DFT results

crystal & symmetry & case & theory & remark & result & expt. \\
\hline
wurtzite Si$_{0.5}$Ge$_{0.5}$ & P6$_3$mc, No. 186 & (11-20) surface, 9.8 Å thick hydrogen-passivated film & r2SCAN & - & centre-to-centre vertical distance between the film's highest and lowest atoms other than hydrogen 7.754 Å; minimum pair distance r$_{min}$ (H atoms omitted) 2.382 Å & - \\
ordered In$_{0.5}$Al$_{0.5}$P & R3m, No. 160 & (11-20) surface, slab thickness = 9.9 Å & LDA & - & theoretical electronic band gap 0.9 eV & In0.5Al0.5P (zincblende random alloy, F-43m): smallest direct gap 2.6 eV (film, low-temperature optical absorption) \\
Ru$_2$CoCuAl$_8$ & P4/mmm, No. 123 & neutral Ru vacancy (next to 8 Al and 2 Co), cell size N$_{atoms}$ = 24 & r2SCAN & - & density of electronic states g(E) within roughly 0.4 eV on either side of the Fermi level 0.362 states/eV per atom & - \\
ZnSiN$_2$ & P3m1, No. 156 & - & HSE06@PBE & - & theoretical direct gap E$_g$,dir 2.248 eV & - \\
IrCoGeSi & P2$_1$, No. 4 & (001) surface, slab thickness = 9.4 Å & SevenNet-0 (machine-learned potential) & - & surface energy per unit area 1.0 J m-2 & - \\
TiB & Pnma, No. 62 & - & r2SCAN & - & density of electronic states g(E) within roughly 0.2 eV on either side of the Fermi level 0.450 states/eV per atom & - \\
ordered ZnSe$_{0.5}$Te$_{0.5}$ & P3m1, No. 156 & (11-20) surface, slab thickness = 4.2 Å & HSE06@PBE & - & theoretical direct gap E$_g$,dir 3.506 eV & bulk ZnSe0.5Te0.5 (alloy, F-43m): band gap 2.3 eV \\
Zn$_2$C & Pnnm, No. 58 & Li at the Zn position, 1/16 substitution & AM05 & doubtful: it includes the strain energy of another functional's geometry & substitution energy E$_{sub}$ -0.5 eV & - \\
ordered W$_{0.5}$Mo$_{0.5}$SSe & Cm, No. 8 & two-dimensional (2D) nanosheet, number of layers: 1 & r²SCAN+D3(BJ) & - & energy of cleavage 0.4 J m-2 & - \\
PbSnSeTe & R3m, No. 160 & (11-20) surface, slab thickness = 6.7 Å & PBEsol & - & ionization potential (IP) 4.6 eV & - \\
ordered In$_{0.5}$Al$_{1.5}$O$_3$ & R3, No. 146 & Zr at the Al position (site 2 of 3), 1/12 substitution & r2SCAN & - & theoretical maximum bandgap in the neighbourhood of the Fermi energy 3.987 eV; theoretical gap between the highest occupied and lowest unoccupied levels 0.000 eV & - \\
Mg4Zn4Te5Se3 & Pm & - & LDA & - & theoretical electronic band gap 1.0 eV & - \\
Al2Se3 & Cc & - & PBEsol & - & theoretical maximum bandgap in the neighbourhood of the Fermi energy 1.827 eV; theoretical gap between the highest occupied and lowest unoccupied levels 1.827 eV & band gap 3.1 eV (α, monoclinic) \\
RuPdZnPb & P4mm & - & PBEsol & without LO-TO splitting & maximum zone-center phonon frequency (no LO-TO splitting) 186 cm-1 & - \\
Ti & P6/mmm, No. 191 & (11-20) surface, slab thickness = 11.3 Å & PBE & - & workfunction 4.4 eV & Ti (P63/mmc): work function 4.3 eV (approximate value) \\
GeSb$_2$SeTe$_3$ & R3m, No. 160 & - & LDA & - & mean atomic volume 29 Å³/atom & - \\
(010)-oriented Cd3SSeTe surface & #44 & 11.1 Å film & PBE & - & ionization potential (IP) 5.4 eV & - \\
LiAlPI & R3m, No. 160 & (11-20) surface, slab thickness = 4.2 Å & PBE & doubtful: the cells may differ in a second way, such as a distortion that only some of them made, so their differences needn't come from the stated change & ionization potential (IP) 5.0 eV & - \\
HfSn2S6 & R-3 & sheet, 1 layer & PBE+D3(BJ) & - & mean nearest-neighbour distance 2.574 Å; z$_{max}$ − z$_{min}$ of the atomic positions 2.954 Å; lattice parameter a 6.335 Å & - \\
MgLiSn & F-43m & (110) surface, 4.5 Å film & PBEsol & - & surface energy per unit area 0.5 J m-2 & - \\
B$_2$NP & - & (11-20)-cut slab, roughly 7 angstroms thick, using the ordered phase's crystallographic axes, outermost phosphorus atoms replaced by arsenic & PBEsol & - & ionization potential (IP) 4.8 eV & - \\
ScGaO$_3$ & C2/m, No. 12 & N at the O position (next to 1 Ga and 2 Sc), 8.33% N doping & PBEsol & - & total magnetization of the cell 0.999 Bohr magnetons; highest spin magnetic moment among all atomic sites 0.526 Bohr magnetons & - \\
ordered Mo$_{0.25}$W$_{0.75}$O$_3$ & Im-3m, No. 229 & - & RPBE & doubtful: it includes the strain energy of another functional's geometry & ΔE$_f$ -1.9 eV per atom & - \\
merenskyite (PdTe$_2$) & - & - & PBEsol & - & density of electronic states g(E) within roughly 0.4 eV on either side of the Fermi level 0.481 states/eV per atom & - \\